DFT results

Calculations on Ta2O5 (Pmm2) with PBE0@PBE yield a calculated smallest direct gap of 5.106 eV. When Ta2O5 (Amm2) is measured, the band gap is 4.0 eV (powder, diffuse reflectance). With PBE0@PBE, we obtain for calcite CaCO3 a calculated smallest direct gap of 8.154 eV. With HSE03, we obtain for TiZrSr2O6 (I4/m) a calculated smallest direct gap of 4.012 eV. Calculations on SnSiGeO6 (P1) ((010) in-plane biaxial strain of +2.4%) with PBEsol yield a calculated smallest direct gap of 3.015 eV. Calculations on ZrW3S8 (P-6m2) with GFN1-xTB (tight binding) yield a calculated smallest direct gap of 0.518 eV. Calculations on ordered In0.5Ga0.5N (P-4m2) ((001) in-plane biaxial strain of +1%) with LDA yield a calculated smallest direct gap of 0.386 eV. In the lab, In0.5Ga0.5N (alloy, wurtzite, P63mc) shows a band gap of 1.75 eV (film, 295 K, optical absorption). With SCAN, we obtain for wurtzite MgO (P63mc) a calculated smallest direct gap of 4.204 eV. Experiment gives MgO (magnesia, Fm-3m) a band gap of 7.8 eV. Calculations on a sheet of GeBiSbTe4 (+3% uniaxial strain along a shortest lattice vector, other dimensions held) with LDA yield a calculated smallest direct gap of 0.371 eV. Calculations on ordered ZnS0.875Se0.125 (P3m1) with PBE0@PBE yield a calculated smallest direct gap of 3.662 eV. Calculations on ZnMg5O6 (P4/mmm) with PBEsol yield a calculated smallest direct gap of 3.665 eV. With HSE06+D3(BJ)-ATM, we obtain for monoclinic ZrO2 (P2_1/c) a calculated smallest direct gap of 5.239 eV. As measured, ZrO2 (P21/c) has a smallest direct gap of 5.3 eV (monoclinic, electron energy loss spectroscopy). Calculations on AlB3N4 (P-6m2) (at a pressure of 1 GPa) with PBE+D3(BJ) yield a calculated smallest direct gap of 2.272 eV. With LDA, we obtain for RbSO2F (P2_1/m) ((001) in-plane biaxial strain of +2%) a calculated smallest direct gap of 4.076 eV. With HSE06, we obtain for TiPbO3 (P4mm) ((100) in-plane biaxial strain of +2.4%) a calculated smallest direct gap of 3.392 eV. With RPBE, we obtain for a sheet of GeSb2SeTe3 (biaxially strained in plane by -1.2%) a calculated smallest direct gap of 0.574 eV. With HSE06@PBE, we obtain for NbLuO4 (Pmc2_1) a calculated smallest direct gap of 5.279 eV. Calculations on SnGe3Br8 (P-6m2) with HSE06@PBE yield a calculated smallest direct gap of 2.917 eV. Calculations on Al4Te2SeS (P3m1) with r2SCAN+D4 yield a calculated smallest direct gap of 1.874 eV. With HSE06@PBE, we obtain for ZnCdLi2P2 (R3m) (uniaxial [1-100] strain of -1.5%) a calculated smallest direct gap of 1.601 eV. With B3PW91, we obtain for HfSSe (P-3m1) a calculated smallest direct gap of 2.046 eV. Calculations on TaCuS3 (Pnma) ((001) in-plane biaxial strain of +1.5%) with LDA yield a calculated smallest direct gap of 0.531 eV. As measured, TaCuS3 (Pnma) has an optical gap of 1.0 eV (roughly, at an unstated temperature, by diffuse reflectance, on a powder). Calculations on TiCrLiO4 (Imma) ((010) in-plane biaxial strain of +2.4%) with PBEsol yield a calculated smallest direct gap of 0.972 eV. Calculations on ordered GaTe0.5Se0.5 (R3m) (+2% biaxial (0001) strain at constant perpendicular cell length) with PBE+D3(BJ) yield a calculated smallest direct gap of 0.333 eV. When GaTe0.5Se0.5 (alloy, monoclinic, C2/m) is measured, the band gap is 1.8 eV (nanostructure, photoluminescence). With PBE, we obtain for TeSO6 (R-3) (at 3 GPa) a calculated smallest direct gap of 1.655 eV. With PBE, we obtain for AlN a calculated smallest direct gap of 3.993 eV. In experiments on it, the band gap is 6.1 eV. Calculations on NaCaAsO4 (Pnma) with r2SCAN yield a calculated smallest direct gap of 4.268 eV. Calculations on AlInBN3 (P3m1) with HSE06 yield a calculated smallest direct gap of 1.965 eV. Calculations on TiO2 (P4_2/mnm) (constrained to the HfO2 lattice) with PBEsol0 yield a calculated smallest direct gap of 3.676 eV. Measurements on unstrained TiO2 (rutile, P42/mnm) find a smallest direct gap of 3.2 eV. Calculations on ordered Zr0.5Ti0.5O2 (I-4m2) with GW (G₀W₀@PBEsol) yield a calculated smallest direct gap of 4.125 eV. Measurements on Zr0.5Ti0.5O2 (alloy, Pbcn) find a band gap of 3.65 eV (diffuse reflectance at room temperature). Calculations on 3C-SiC (F-43m) with PBE0@PBE yield a calculated smallest direct gap of 6.384 eV. Measurements on it find a smallest direct gap of 6.0 eV (3C, 298 K). Calculations on Al4Ga2SbAs5 (P3m1) with PBE (remark: doubtful: the gap is so narrow that the bands may be crossed or inverted) yield a calculated smallest direct gap of 0.034 eV. Calculations on InB2N3 (Cmc2_1) with PBE0@PBE yield a calculated smallest direct gap of 2.783 eV.